Within r2SCAN+D3(BJ)-ATM, a neutral Sc-site vacancy (V_Sc) in MgScPd4Ga2 [R-3m, #166] (32-atom cell) is found to have a N(E) within ~0.4 eV of EF of 0.443 states/eV per atom.
Within DFT (PBEsol), As replacing Ge (As_Ge) (9-fold site) in NiCo2Ge2 [Pmma, #51] (1 in 12) is found to have a N(E) within ~0.4 eV of EF of 0.718 states/eV per atom.
Within DFT (r2SCAN), SrCuFeCoF8 [Cmm2, #35] is found to have a maximum atom-resolved spin moment of 4.048 μB.
PdNb2Te6 [C2/m, #12] was studied in HISS, where its calculated VBM–CBM gap equals 0.00 eV.
Within hybrid DFT (HSE06), BaTlAs [P3m1, #156] is found to have an average electron effective mass of 0.30 m_0.
Cs2InCrI6 [Fm-3m, #225] was studied in hybrid DFT (HSE06) (remark: not the ground state), where its a-axis lattice constant equals 12.09 Å, its volumetric mass density equals 4.489 g/cm³, its average nearest-neighbour interatomic distance equals 3.119 Å and its minimum interatomic distance equals 2.764 Å.
A neutral vanadium-on-Ta antisite defect (site 1 of 2) in VTa4NbC6 [P-3m1, #164] (48-atom cell) was studied in r2SCAN-L, where its N(E) within ~0.4 eV of EF equals 0.370 states/eV per atom.
Within hybrid DFT (HSE06), Se replacing Br (Se_Br) in AcOBr [P4/nmm, #129] (25% Se) is found to have a calculated max. energy gap near EF of 3.311 eV, a calculated HOMO-LUMO gap of 1.011 eV, a total spin magnetic moment of the cell of 1 μB and a maximum atom-resolved spin moment of 0.488 μB.
Within DFT (PBEsol), a neutral Ti-on-Sc antisite defect (Ti_Sc) in LiScTi2O6 [Pmc2_1, #26] (40-atom cell) is found to have a calculated max. energy gap near EF of 2.908 eV and a calculated HOMO-LUMO gap of 0.000 eV.
Within DFT (r2SCAN), the Mg2GaAl2(001) surface [P2/m, #10] (20.7 Å film) (remark: doubtful) is found to have an electron work function of 4.04 eV.
K2HF [R-3m] was studied in DFT-LDA (remark: doubtful: it includes the strain energy of another functional's geometry), where its enthalpy of formation equals -1.54 eV atom⁻¹.
In experiments on undoped AgGaTe2 (I-42d), the band gap is 1.32 eV. Se replacing Ga (Se_Ga) in AgGaTe2 [I-42d, #122] (1 in 8) was studied in hybrid DFT (HSE06), where its calculated max. energy gap near EF equals 0.549 eV, its calculated HOMO-LUMO gap equals 0.517 eV, its total spin magnetic moment of the cell equals 1 μB and its maximum atom-resolved spin moment equals 0.325 μB.
Within DFT (r2SCAN), HfZn3Ga3 [R-3m] is found to have an enthalpy of formation of -0.19 eV atom⁻¹.
V substituting for Sc (site 3 of 3) in Sc5O2 [P-1] (1 in 20) was studied in DFT (r2SCAN), where its ΔE_sub equals 1.26 eV.
A15 V3Au was studied in PBEsol+DMFT, where its long-time d-shell moment in the paramagnet (maximum over sites) equals 0.529 μB and its maximum instantaneous local moment of a d shell equals 1.993 μB.
Within hybrid DFT (HSE06), the Co5CuGa4(110) surface [P4/mmm, #123] (8.0 Å film) (remark: doubtful: it includes the strain energy of another functional's geometry) is found to have a surface formation energy of 0.53 J m-2.